Nb4Ni2C (space group Fd-3m) | r2SCAN | formation energy per atom: -0.40 eV/atom
PbInCl3 (space group #148) | r2SCAN+rVV10 | electric field gradient V_zz at Pb: -5.80 ×10²¹ V/m² | η_Q(Pb): 0.00 | electric field gradient V_zz at In: -2.70 ×10²¹ V/m² | η_Q(In): 0.00 | magnitude of the In quadrupole coupling constant: 50.4 MHz | maximum indium nuclear quadrupole resonance (NQR) frequency: 8.40 MHz
Mn3O2(BO3) (space group #10) | r2SCAN+U | volume: 10.3 Å^3/atom [measured: Mn3O2(BO3) (Pbam): volume = 9.74 Å³/atom (diffraction)]
MnAuGa (space group #71) | r2SCAN | Mn spin moment magnitude (with SOC): 4.15 μB
NiRu3P2 (space group #26) | r2SCAN | ħω_p: 2.47 eV | RMS Fermi velocity: 1.95 ×10⁵ m/s | figure of merit ρ_0λ: 16.9 ×10⁻¹⁶ Ω m² | minimum plasma frequency: 2.15 eV | Drude plasma energy (maximum over directions): 2.86 eV | product of bulk resistivity and mean free path (ρ_0λ) along the optimal axis: 13.0 ×10⁻¹⁶ Ω m²
Zn2Te3O8 (space group C2/c) | HSE06 | calculated E_g^dir: 4.75 eV | calculated SOC-corrected band gap: 4.72 eV | calculated minimum vertical band gap in the presence of SOC: 4.72 eV [measured: band gap = 3.75 eV (single crystal, optical absorption)]
C4H8N2O6U (space group C2/c) | r2SCAN+rVV10 | m_e* along c: 12 mₑ
Bi6SnO12 (space group #148) | r2SCAN | tin 5p occupation number per atom: 0.9 | occupied Sn 5p band centre relative to E_F: -4.23 eV | oxygen 2p occupation number per atom: 5.0 | occupied O 2p band centre relative to E_F: -2.72 eV
Cs2RbPuO5 (space group #71) | r2SCAN+U | magnitude of the Rb quadrupole coupling constant: 25.6 MHz | maximum rubidium nuclear quadrupole resonance (NQR) frequency: 12.9 MHz
PuSnBr5 (space group P21/m) | r2SCAN+rVV10 | in-plane hole mass: 32 mₑ | density of states effective mass of holes: 6.7 mₑ | valence-band effective DOS at room temperature: 4.4e+20 cm^-3 | spacing between the uppermost valence band and the next one of like spin: 0.00 eV | energy offset to the valence-band maximum of the other spin channel: 0.69 eV
Th3PN6 (space group Cmc21) | r2SCAN | net magnetic moment μ: 0.07 Bohr magnetons per atom
KLaMo2O8 (space group #164) | r2SCAN | electric field gradient V_zz at K: -1.98 ×10²¹ V/m² | η_Q(K): 0.00 | magnitude of the K quadrupole coupling constant: 2.89 MHz | maximum potassium nuclear quadrupole resonance (NQR) frequency: 1.45 MHz | electric field gradient V_zz at La: -14.8 ×10²¹ V/m² | η_Q(La): 0.00